{"compound": "tetragonal YMn2Ge2C", "space_group": "P4/mmm, No. 123", "system": "antiferromagnetic order between adjacent (001) planes", "method": "DFT-PBE", "magnetic moment per atom [μ_B/atom]": 0.0}
{"compound": "orthorhombic copper selenate", "space_group": "Cmcm, No. 63", "method": "BLYP", "magnetic moment per atom [μ_B/atom]": 0.2}
{"compound": "monoclinic HfMoWTiO8", "space_group": "Pm, No. 6", "method": "DFT-PBE", "magnetic moment per atom [μ_B/atom]": 0.2}
{"compound": "cubic perovskite potassium nickel trifluoride", "space_group": "Pm-3m, No. 221", "system": "+3% (001) biaxial strain, out-of-plane dimension fixed", "method": "DFT-PBE", "magnetic moment per atom [μ_B/atom]": 0.0}
{"compound": "orthorhombic iron vanadate", "space_group": "Cmcm, No. 63", "system": "cell parameters taken from FePO4", "method": "DFT-PBE", "magnetic moment per atom [μ_B/atom]": 0.8}
{"compound": "Fe3Co3Si2", "space_group": "R3m", "system": "-1.5% biaxial strain in the (0001) plane", "experimental value": "unstrained Fe1.5Co1.5Si (alloy, Fm-3m): saturation moment per atom = 1.405 μB (1.8 K, SQUID magnetometry)", "method": "WC", "magnetic moment per atom [μ_B/atom]": 1.3}
{"compound": "orthorhombic MnVO4", "space_group": "Cmmm, No. 65", "method": "DFT-PBEsol", "magnetic moment per atom [μ_B/atom]": 0.5}
{"compound": "orthorhombic TiTaRuCo", "space_group": "Pmmm, No. 47", "method": "DFT (LDA)", "magnetic moment per atom [μ_B/atom]": 0.3}
{"compound": "double perovskite strontium iron tungstate", "method": "DFT-r2SCAN", "magnetic moment per atom [μ_B/atom]": 0.0}
{"compound": "BaRu2Sb2S", "space_group": "P4/mmm", "method": "DFT-PBE", "magnetic moment per atom [μ_B/atom]": 0.2}
{"compound": "monoclinic CsW2CrO7", "space_group": "P21, No. 4", "method": "DFT-r2SCAN", "magnetic moment per atom [μ_B/atom]": 0.4}
{"compound": "tetragonal Fe2Co3Ag3", "space_group": "P4mm, No. 99", "system": "cell parameters taken from Fe2Co3Cu3", "method": "DFT-PBEsol", "magnetic moment per atom [μ_B/atom]": 1.2}